crystal	symmetry	case	observed	functional	remark	result
HoVO4	I41/amd	(110) surface, 5.0 Å film	-	PET-OMat-S+D3(BJ) (machine-learned potential)	-	E_surf 0.95 J/m^2
nickel monosilicide	Pmmn, orthorhombic	substitutional Mg on the Ni site (MgNi), 1 in 16	-	OFR2	doubtful: it includes the strain energy of another functional's geometry	energy of substitution 2.61 eV
Ta2Nb3VN6	P-6m2	W substituting for Nb (site 2 of 2), 1 in 12	-	r²SCAN+SOC	-	D(E) averaged from about 0.4 eV below to about 0.4 eV above E_F 0.225 states/eV per atom
MnCuGa	-	(11-20) film, about 8 Å thick	-	DFT (PBEsol)	-	D(E) averaged from about 0.2 eV below to about 0.2 eV above E_F 0.709 states/eV per atom; spin polarization P close to the Fermi level -45.77 %; largest on-site spin moment 3.350 μ_B
La6IrTe2	P31m	Cl substituting for Te, 1 in 6	-	HSE06 hybrid DFT	-	energy of substitution 0.95 eV
L12 CoPt3	-	substitutional Pd on the Co site (PdCo), 1 in 8	-	DFT (PBEsol)	-	energy of substitution -0.05 eV
PbSn2S2Se	Cmc21	(110) surface, 17.0 Å film	-	r2SCAN meta-GGA	doubtful: the cells may differ in a second way, such as a distortion that only some of them made, so their differences needn't come from the stated change	E_surf 0.02 J/m^2
As2Sc3Se(001)	Immm, orthorhombic	11.5 Å film	-	r2SCAN meta-GGA	-	mean nearest-neighbour distance 2.682 Å; separation of the film's two opposite outermost atomic planes 9.930 Å; separation of the closest pair of atoms 2.621 Å
Al5Ga3N4P4	P1, triclinic	-	-	r2SCAN meta-GGA	-	volume per atom 15.0 Å³/atom
Fe3Co3Pt	I4mm	-	-	r2SCAN meta-GGA	doubtful: the cells may differ in a second way, such as a distortion that only some of them made, so their differences needn't come from the stated change	largest on-site spin moment 3.129 μ_B
Y2WO6	P42/mnm	Sr substituting for Y, 1 in 8	-	WC	doubtful	total magnetization of the cell 0.120 μ_B; largest on-site spin moment 0.019 μ_B
InNi3(0001)	P6_3/mmc, hexagonal	8.3 Å film	-	HSE06 hybrid DFT	doubtful: it includes the strain energy of another functional's geometry	E_surf 1.11 J/m^2
AuCaSnY	F-43m, cubic	-	-	DFT (PBEsol)	-	volume per atom 24.5 Å³/atom
TiCu3Zn4	P4/mmm	Au substituting for Cu (site 2 of 3), 1 in 12	-	DFT (PBEsol)	-	D(E) averaged from about 0.4 eV below to about 0.4 eV above E_F 0.487 states/eV per atom
Nb4Rh	R-3m, rhombohedral	neutral Nb vacancy (VNb) (next to 5 Nb and 3 Rh), 35-atom cell, Nb-rich	-	MACE-MPA-0 (machine-learned potential)	-	defect formation energy 2.65 eV
CuPt3	-	slab cut parallel to the (110) plane, about 10 Å thick ({100} on the underlying cubic axes), with Ni for the outermost Pt	-	HSE06 hybrid DFT	-	D(E) averaged from about 0.2 eV below to about 0.2 eV above E_F 0.348 states/eV per atom; spin polarization P close to the Fermi level -15.01 %; largest on-site spin moment 1.102 μ_B
Al4IrSi2Y	P4/mmm, tetragonal	substitutional Ni on the Ir site (NiIr), 1 in 4	-	SevenNet-l3i5 (machine-learned potential)	-	energy of substitution 1.32 eV
Ni3Tl2Y	Cmmm, orthorhombic	-	-	DFT (PBEsol)	-	volume per atom 17.5 Å³/atom
CsHO(100)	Pnma, orthorhombic	4.4 Å film	-	r²SCAN+rVV10	-	E_surf 0.30 J/m^2
Al3InP2Sb2(11-20)	R3m, rhombohedral	8.4 Å film	-	r2SCAN meta-GGA	-	calculated band-gap energy 1.34 eV
Al2Ni3	Fdd2, orthorhombic	substitutional Pd on the Ni site (PdNi) (site 1 of 2), 1 in 18	-	DFT (PBEsol)	-	D(E) averaged from about 0.4 eV below to about 0.4 eV above E_F 0.622 states/eV per atom
AlFe2Si	Pm-3m, cubic	-	-	DFT-LDA	-	D(E) averaged from about 0.4 eV below to about 0.4 eV above E_F 0.845 states/eV per atom
Ir2La5Sn	Fmmm, orthorhombic	neutral La vacancy (VLa) (3-fold site), 32-atom cell, from the pure elements	-	optB88-vdW	doubtful: it includes the strain energy of another functional's geometry	defect formation energy 2.07 eV
Al4GaIn3N8	P-4, tetragonal	neutral Ga-on-In antisite defect (GaIn) (site 2 of 2), 32-atom cell, from the pure elements	-	DFT-LDA	doubtful: it includes the strain energy of another functional's geometry	defect formation energy -0.92 eV
AuI3Na	C2/m, monoclinic	-	-	rVV10	-	calculated band-gap energy 0.54 eV
Sn4Ge3	P1	-	-	DFT-LDA	-	D(E) averaged from about 0.4 eV below to about 0.4 eV above E_F 0.086 states/eV per atom
CdPb2S2Se(010)	P1, triclinic	8.4 Å film	-	DFT (PBEsol)	-	VBM depth below vacuum 4.79 eV
magnesium aluminum oxide spinel	-	substitutional Ti on the Al site (TiAl), 1 in 16	-	TM	-	total magnetization of the cell 0.999 μ_B; largest on-site spin moment 0.857 μ_B
NbO4V	Cmm2, orthorhombic	-	-	HSE06 hybrid DFT	doubtful: it includes the strain energy of another functional's geometry	formation energy -2.69 eV atom⁻¹
Ag2Pd2Sr7	Imm2, orthorhombic	neutral Sr vacancy (VSr) (next to 3 Ag and 2 Pd), 33-atom cell	-	mBEEF	doubtful: a label or description may not fit the structure that was computed	D(E) averaged from about 0.4 eV below to about 0.4 eV above E_F 0.556 states/eV per atom
ferroelectric lithium metatantalate	-	substitutional Rh on the Ta site (RhTa), 1 in 8	-	revTPSS	-	total magnetization of the cell 2 μ_B; largest on-site spin moment 0.997 μ_B
Fe3Ge	Fm-3m	-	Fe3Ge (P63/mmc): volume = 12.21 Å³/atom (diffraction)	DFT (PBEsol)	-	volume per atom 11.2 Å³/atom